Computed values

Crystal, Symmetry, Case, experiment, Functional, Remark, Result
InNiZr2Li, Cmmm, under biaxial strain of +1% in the (001) plane, -, LDA, -, "near-Fermi-level density of states (DOS, window half-width ≈ 0.2 eV) 0.827 states/eV per atom; strain-induced change in total energy 0.942 meV per atom; mean biaxial stress (tension positive) 0.871 GPa"
MgCdO2, P4/nmm, -, -, rev-vdW-DF2, -, "near-Fermi-level density of states (DOS, window half-width ≈ 0.2 eV) 0.125 states/eV per atom"
NbP, P-6m2, -, -, PBEsol, -, "near-Fermi-level density of states (DOS, window half-width ≈ 0.2 eV) 0.252 states/eV per atom; Fermi-surface average of vF 3.161 10⁵ m/s; GH 120.2 GPa; isotropic Young's modulus in the Voigt–Reuss–Hill (VRH) scheme 300.4 GPa; ΔE (vs. I41md phase) 9.91 meV per atom; ν_VRH 0.249"
bct Sn, I4/mmm, started as Immm, -, PBE, -, "near-Fermi-level density of states (DOS, window half-width ≈ 0.2 eV) 0.563 states/eV per atom; Fermi-surface average of vF 14.59 10⁵ m/s; energy referenced to the white-tin (A5) structure 20.61 meV per atom"
RuSrO3, I4/mcm, -, "RuSrO3 (Pnma): ordered moment 1.4 μB (for Ru, neutron powder diffraction)", PBE, -, "near-Fermi-level density of states (DOS, window half-width ≈ 0.2 eV) 0.431 states/eV per atom; spin polarization near the Fermi level -35.11 %; maximum site-projected spin moment 1.318 μB"
AlNi2Sb, P4mm, under biaxial strain of -3% in the (100) plane, -, PBE, -, "near-Fermi-level density of states (DOS, window half-width ≈ 0.2 eV) 0.406 states/eV per atom; Fermi-surface average of vF 4.787 10⁵ m/s; mean biaxial stress (tension positive) -4.181 GPa"
PtHf4Si3, Pm, under biaxial strain of +1.5% in the (001) plane, -, PBEsol, -, "near-Fermi-level density of states (DOS, window half-width ≈ 0.2 eV) 0.593 states/eV per atom"
AlHg4Sr5, P4/mmm, -, -, PBE+rVV10L, -, "near-Fermi-level density of states (DOS, window half-width ≈ 0.2 eV) 0.638 states/eV per atom"
Re3Ir5, Pmm2, -, -, r2SCAN, -, "near-Fermi-level density of states (DOS, window half-width ≈ 0.2 eV) 0.656 states/eV per atom"
ZrTaCN, P4/mmm, -0.8% uniaxial strain along [001], -, PBEsol, -, "near-Fermi-level density of states (DOS, window half-width ≈ 0.2 eV) 0.317 states/eV per atom; Fermi-surface average of vF 8.979 10⁵ m/s; strain-induced change in total energy 1.486 meV per atom; σ_uniaxial (tensile > 0) -4.646 GPa"
Ge2SbGaTe5, P3m1, -, -, LDA, -, "near-Fermi-level density of states (DOS, window half-width ≈ 0.2 eV) 0.294 states/eV per atom"
Hg5SeTe4, I4/mmm, -, -, rev-vdW-DF2, -, "near-Fermi-level density of states (DOS, window half-width ≈ 0.2 eV) 0.591 states/eV per atom; GH 19.04 GPa; isotropic Young's modulus in the Voigt–Reuss–Hill (VRH) scheme 50.63 GPa; C11 77.27 GPa; C12 46.44 GPa; C13 30.44 GPa"
Al3Ga2N2As3, Cm, -, -, PBEsol, -, "near-Fermi-level density of states (DOS, window half-width ≈ 0.2 eV) 0.055 states/eV per atom"
TaVSe4, Cmmm, -1.5% [001] uniaxial strain, -, PBE, -, "near-Fermi-level density of states (DOS, window half-width ≈ 0.2 eV) 0.684 states/eV per atom; spin polarization near the Fermi level 69.77 %; maximum site-projected spin moment 1.532 μB; strain-induced change in total energy 0.904 meV per atom; σ_uniaxial (tensile > 0) -0.899 GPa"
D019 YAl3, P63/mmc, "-3.6% biaxial strain in the (0001) plane, other dimensions held", -, r2SCAN, -, "near-Fermi-level density of states (DOS, window half-width ≈ 0.2 eV) 0.366 states/eV per atom; mean biaxial stress (tension positive) -7.323 GPa"
HfSi, Cmmm, -, -, LAK, -, "near-Fermi-level density of states (DOS, window half-width ≈ 0.2 eV) 0.378 states/eV per atom; Fermi-surface average of vF 6.022 10⁵ m/s"
BaZrAl8, C2/m, +3.6% uniaxial strain along [010], -, PBEsol, -, "near-Fermi-level density of states (DOS, window half-width ≈ 0.2 eV) 0.392 states/eV per atom; σ_uniaxial (tensile > 0) 1.985 GPa"
MoN, P6_3/mmc, at a pressure of 4 GPa, -, PBE, -, "near-Fermi-level density of states (DOS, window half-width ≈ 0.2 eV) 0.387 states/eV per atom"
Sn2Cu3Ni3, Pm, at a pressure of 9 GPa, -, revPBE, -, "near-Fermi-level density of states (DOS, window half-width ≈ 0.2 eV) 0.480 states/eV per atom"
CuInH2O2, C2, -, -, PBEsol, -, "near-Fermi-level density of states (DOS, window half-width ≈ 0.2 eV) 0.038 states/eV per atom"
NbNi3, Pmmn, +0.75% biaxial strain in the (001) plane, -, PBEsol, -, "near-Fermi-level density of states (DOS, window half-width ≈ 0.2 eV) 0.654 states/eV per atom; strain-induced change in total energy 1.454 meV per atom; mean biaxial stress (tension positive) 2.828 GPa"
ZrHfN2, P-6m2, under biaxial strain of -3% in the (0001) plane, -, rSCAN, -, "near-Fermi-level density of states (DOS, window half-width ≈ 0.2 eV) 0.281 states/eV per atom"
AlCu, P4/mmm, +1.5% biaxial strain in the (001) plane, -, PBEsol, -, "near-Fermi-level density of states (DOS, window half-width ≈ 0.2 eV) 0.314 states/eV per atom; Fermi-surface average of vF 9.130 10⁵ m/s; mean biaxial stress (tension positive) 2.275 GPa"
Nb3Ta2N5, P-6m2, under biaxial strain of -0.75% in the (0001) plane, -, PW91, doubtful, "near-Fermi-level density of states (DOS, window half-width ≈ 0.2 eV) 0.074 states/eV per atom"